AM05 gives NaTl-type AlLi a calculated energy band gap of 0.0 eV. Experimentally, it has a band gap of 0 eV (NaTl type, metallic, no gap).
GW (G0W0 from PBE) gives Cl3Cs2I3Pt (R3m) a calculated energy band gap of 3.1 eV.
revPBE gives ordered Zr0.5Ti0.5Ge (Pmmn) a calculated energy band gap of 0.0 eV.
DFT-PBEsol gives Ba3Zr2O7 (I4/mmm) a calculated energy band gap of 3.1 eV.
WC predicts that AlSb (Pa-3) (remark: doubtful: the gap is so narrow that the bands may be crossed or inverted) has a calculated energy band gap of 0.0 eV. When AlSb (phase not stated) is measured, the band gap is 1.6 eV (indirect, approximate absorption edge, optical absorption).
DFT-PBE gives GaSe4Ta (Cmmm) a calculated energy band gap of 0.0 eV.
PBEsol+D3(BJ) gives CGeSiSn (Pmn21) a calculated energy band gap of 0.0 eV.
optB86b-vdW predicts that MnCd2S3 (I-4m2) has a calculated energy band gap of 1.0 eV.
SCAN predicts that N4OSZr4 (Cm) (in the unit cell of Ti4N4SO) (remark: doubtful: a control may not isolate what it is meant to, or may not be quite as described) has a calculated energy band gap of 2.5 eV.
HSE06@PBE gives Ge2Y2Te5 (P-3m1) (-1.5% biaxial strain in the (0001) plane) a calculated energy band gap of 1.4 eV.
HSE06+D3(BJ)+SOC predicts that LaAs (F-43m) has a calculated energy band gap of 2.0 eV.
revPBE gives Ni3Ga (Pm-3m) a calculated energy band gap of 0.0 eV. Experimentally, Ni3Ga (Pm-3m) has a band gap of 0 eV (Cu3Au type, a metal, no gap).
DFT-PBE predicts that O3SrZr (Imma) ((001) biaxial strain, ε = -2.4%) has a calculated energy band gap of 3.6 eV.
DFT (LDA) predicts that trigonal LiNbO3 ((0001) biaxial strain, ε = +1.5%) has a calculated energy band gap of 3.4 eV. As measured, unstrained LiNbO3 (ferroelectric, congruent, R3c) has an optical gap of 3.94 eV (UV-VIS absorption).
DFT (LDA) predicts that CdCl3Rb (P63mc) (in the unit cell of RbCdBr3) (remark: doubtful: the cells may differ in a second way, such as a distortion that only some of them made, so their differences needn't come from the stated change) has a calculated energy band gap of 3.3 eV.
revPBE predicts that a sheet of TiSSe (+1.2% uniaxial strain in its plane, at right angles to a shortest lattice vector) has a calculated energy band gap of 0.0 eV.